Li7Pb2 (P-3m1): theory against experiment

Volume
- experiment: 18.66 Å³/atom (diffraction)
- calculated, r²SCAN: 18.46 Å³/atom
- calculated, PBE: 18.67 Å³/atom